Computed values

Experiment gives YAlO3 (P63/mmc) a volume of 12.34 Å³/atom (diffraction). At the SevenNet-l3i5 (machine-learned potential) level, YAlO3 (yttrium monoaluminate) (P3m1) shows a mean atomic volume of 12.6 Å3/atom.

According to GFN1-xTB (tight binding), InGa2N3 (indium gallium nitride) (I-4m2) (+1% uniaxial strain parallel to [001]) has a mean atomic volume of 14.2 Å3/atom.

At the PBE level, the Sm-Co-In compound Sm2Co2In (Pbam) shows a mean atomic volume of 21.1 Å3/atom.

As measured, unstrained ZrO2 (P42/nmc) has a volume of 11.13 Å³/atom (diffraction). At the PBEsol level, t-zirconium(IV) oxide (+2% uniaxial strain parallel to [110]) shows a mean atomic volume of 11.2 Å3/atom.

At the LDA level, cubic perovskite KNiF3 (Pm-3m) shows a mean atomic volume of 11.8 Å3/atom.

According to PW91, the Ti-Ta-Nb-Co compound TiTaNbCo9 (P4mm) ((001) in-plane biaxial strain of -2%) has a mean atomic volume of 11.5 Å3/atom.

According to PBEsol, SnLa2N2S2 (P-6m2) (at a pressure of 1 GPa) has a mean atomic volume of 19.8 Å3/atom.

At the PET-MAD-S 1.6 (machine-learned potential) level, ordered PbGe0.5Sn0.5 (Pmm2) shows a mean atomic volume of 35.1 Å3/atom.